First-principles data

We ran HSE06 on Al2B4N5As [R3] and found that its calculated widest band gap in the vicinity of the Fermi level is 4.345 eV and its calculated energy gap between occupied and unoccupied states is 4.345 eV. When Ga2AgLiSe4 [I-4] is calculated with HSE06, the calculated widest band gap in the vicinity of the Fermi level is 2.330 eV and the calculated energy gap between occupied and unoccupied states is 2.330 eV. When Li0.5Ag0.5GaSe2 (alloy, I-42d) is measured, the band gap is 2.2 eV.